## GaInLi2O4 [No. 82]
r²SCAN results
calculated energy band gap: 2.85 eV

## clinosafflorite (cobalt diarsenide)
r²SCAN results
calculated energy band gap: 0.23 eV
experimental value: band gap = 0.35 eV (thermal gap, approximate)

## PbCaSr2Te4 [No. 10], under uniaxial strain of +1.5% in the [001] direction, other dimensions fixed
GGA-PBEsol results
calculated energy band gap: 1.93 eV

## MgSrSSe [No. 160]
HSE results
calculated energy band gap: 3.42 eV

## InPt2TiCa [No. 119]
HSE results
calculated energy band gap: 0.00 eV

## scandium aluminate [No. 26], keeping the YAlO3 lattice
GGA-PBEsol results
calculated energy band gap: 3.52 eV

## Cd3ZnSe4 [I-42m]
TASK results
calculated energy band gap: 2.07 eV

## strontium carbonate [No. 160], biaxially strained by -2.25% in the (11-20) plane, cell otherwise fixed
HSE results
calculated energy band gap: 6.35 eV

## Al2AgZr [No. 123], keeping the ZrCuAl2 lattice
HISS results
calculated energy band gap: 0.00 eV

## LiPd2Pt [No. 123]
PBEsol+SOC results
calculated energy band gap: 0.00 eV

## Zr4V2C3 [P31m]
HSE results
calculated energy band gap: 0.00 eV

## AgZn3InSe5 [P1]
HSE results
calculated energy band gap: 1.74 eV

## YLa2Mg [No. 99]
SOGGA results
calculated energy band gap: 0.00 eV

## dinickel boride [No. 140]
MS1 results
calculated energy band gap: 0.00 eV
experimental value: band gap = 0 eV (metallic, no gap)

## WTa7 [No. 65]
HSE results
calculated energy band gap: 0.00 eV

## YInSTe [R3m]
r²SCAN results
calculated energy band gap: 1.22 eV

## Ga2In2S5Se [No. 5]
LDA results
calculated energy band gap: 0.00 eV

## Mg2BaO3 [No. 71]
DD-r2SCANH results
calculated energy band gap: 5.87 eV

## PdCoV6 [No. 200]
r²SCAN results
calculated energy band gap: 0.00 eV

## RbBrF2 [No. 166], -2.25% equibiaxial strain in (0001)
HISS results
calculated energy band gap: 5.41 eV

## GaBNSb [No. 156], +1.2% equibiaxial strain in (0001)
HISS results
calculated energy band gap: 0.00 eV

## InCuPdHf [No. 216], +1.5% equibiaxial strain in (110)
HSE03 results
calculated energy band gap: 0.00 eV

## Mn4Fe3Ni [P4/mmm]
PBEsol+DMFT results
calculated energy band gap: 0.00 eV

## In4PSb3 [No. 156]
HSE results
calculated energy band gap: 0.00 eV

## Sc2S2Se [Immm], +1% uniaxial strain along [001]
M06 results
calculated energy band gap: 2.93 eV

## Mg4SSe3 [Pm-3m], at 9 GPa
DD-PBE0 results
calculated energy band gap: 3.10 eV

## MoV [No. 35], keeping the NbMo lattice
mBEEF results
calculated energy band gap: 0.00 eV

## barium metavanadate [No. 55], keeping the BaNb2O6 lattice
HSE results
calculated energy band gap: 2.84 eV

## AgSrO2 [No. 123], +0.8% [001] uniaxial strain
r²SCAN results
calculated energy band gap: 0.00 eV

## Pt4CrV [No. 47], -1.5% [010] uniaxial strain
GGA-PBEsol results
calculated energy band gap: 0.00 eV

## Nb2AsP [No. 8]
HSE results
calculated energy band gap: 0.00 eV

## wurtzite GaN [P63mc], +2.25% shear strain between [11-20] and [1-100]
HSE results
calculated energy band gap: 3.13 eV
experimental value: unstrained GaN (wurtzite, P63mc): band gap = 3.4 eV (optical)